Simulation summary

Calculations on Ga2SiTe (I-42d, #122) (+1% [001] uniaxial strain) with PET-OMAD-S (machine-learned potential) yield an average volume per atom of 25.5 Å³ per atom.
Calculations on Ta8MnMo (P-1, #2) (under 7.5 GPa) with DFT-HSE06 yield a density of states N(E) averaged over approximately E_F ± 0.2 eV of 0.699 states/eV per atom.
With DFT-r2SCAN, we obtain for Fr2YInI6 (Fm-3m, #225) (remark: without LO-TO splitting) a highest optical phonon frequency at Γ of 156 1/cm.
With DFT-PBEsol, we obtain for AlBPSb (P3m1) an average volume per atom of 19.3 Å³ per atom.
Calculations on MgCN2 (R-3m, #166) (-2.4% [11-20] uniaxial strain) with HLE16 yield a calculated band gap of 4.37 eV.
Calculations on AlGa3N3As (Cm) with DFT-PBEsol yield a lowest q = 0 optical phonon frequency ν_opt (minus sign if imaginary) of 74.02 1/cm.
Experiment gives unstrained BaZrO3 (Pm-3m) a volume of 14.73 Å³/atom (diffraction). With DFT-r2SCAN, we obtain for BaZrO3 (I4/mcm, #140) ((001) biaxial strain, ε = +3%) an average volume per atom of 15.5 Å³ per atom.
With r²SCAN-L, we obtain for Hf2TaC2 (R-3m, #166) (with the lattice vectors of Hf2ZrC2) a calculated band gap of 0.00 eV.
Calculations on InGa3P4 (Amm2, #38) with DFT-r2SCAN (remark: without LO-TO splitting) yield a highest optical phonon frequency at Γ of 371 1/cm.
Calculations on RhPt3 (I4/mmm) with DFT (LDA) yield a density of states N(E) averaged over approximately E_F ± 0.2 eV of 1.897 states/eV per atom and a mean carrier speed at the Fermi energy of 3.465 10⁵ m/s.
When Co4N (Pm-3m) is measured, the ordered moment is 1.48 μB (film, for Co, 300 K, XMCD). With DFT-r2SCAN, we obtain for γ′-Co4N ((111) biaxial strain, ε = -3%) a density of states N(E) averaged over approximately E_F ± 0.2 eV of 0.765 states/eV per atom, a spin polarization near the Fermi level of -73.45 %, a maximum atom-resolved spin moment of 2.101 Bohr magnetons, a ΔE vs. the undeformed cell of 16.35 meV/atom and a mean in-plane stress σ_∥ (positive = tensile) of -10.72 GPa.
With DFT-PBEsol, we obtain for CaBi2S4 (Cmcm, #63) a CBM effective mass of 0.23 m0.
Calculations on CaAgCuSi2 (F222, #22) with DFT-PBEsol yield a density of states N(E) averaged over approximately E_F ± 0.4 eV of 0.317 states/eV per atom.
With MS2, we obtain for NiPdIn4 (P4/mmm, #123) (remark: doubtful) a density of states N(E) averaged over approximately E_F ± 0.4 eV of 0.372 states/eV per atom.
With PET-MAD-S 1.6 (machine-learned potential), we obtain for Ga2Al2PBi3 (P3m1) an elastic stiffness coefficient c44 of 23.67 GPa, a ν_H of 0.267, a v_L (polycrystal) of 3.749 km s⁻¹, an aggregate shear-wave velocity V_S of 2.113 km s⁻¹ and an elastic Debye temperature θ_D of 227.9 K.
With SevenNet-0 (machine-learned potential), we obtain for TiSi4C5 (P3m1, #156) (remark: without LO-TO splitting) a highest optical phonon frequency at Γ of 844 1/cm.
With DFT-PBEsol, we obtain for Lu2Hf2O7 pyrochlore an incompressibility of 182 GPa.
With DFT-r2SCAN, we obtain for Ca3Cd2 (Immm, #71) an average volume per atom of 31.6 Å³ per atom.
With DFT-HSE06, we obtain for NbPt6Sn (P4/mmm, #123) (remark: doubtful: it includes the strain energy of another functional's geometry) an enthalpy of formation of -0.64 eV atom⁻¹.
With DFT-r2SCAN, we obtain for NiCu2Si (I4/mmm, #139) a cell parameter a of 3.439 Å, a unit-cell parameter c of 7.526 Å, a mass per unit volume of 7.979 g/cm^3 and a mean nearest-neighbour distance of 2.432 Å.
With PET-MAD-S 1.6 (machine-learned potential), we obtain for Al2Se3 (Cc) (+1% biaxial strain in the (001) plane) a ΔE vs. the undeformed cell of 0.977 meV/atom and a mean in-plane stress σ_∥ (positive = tensile) of 0.615 GPa.
Calculations on HfMnCuRh (F-43m, #216) (with the lattice vectors of HfMnIrRh) with DFT-HSE06 yield a density of states N(E) averaged over approximately E_F ± 0.2 eV of 0.488 states/eV per atom, a spin polarization near the Fermi level of 9.26 % and a maximum atom-resolved spin moment of 4.415 Bohr magnetons.
Calculations on Sn2SiC3 (Imm2, #44) with PET-OMAD-S (machine-learned potential) yield an isotropic average of the lattice thermal conductivity tensor at 300 K of 85.59 W/m-K and a mean κ_lat of the monoisotopic crystal at T = 300 K of 128.6 W/m-K.
Calculations on BaO (P6_3/mmc, #194) with DFT-PBEsol yield a lowest q = 0 optical phonon frequency ν_opt (minus sign if imaginary) of 76.17 1/cm.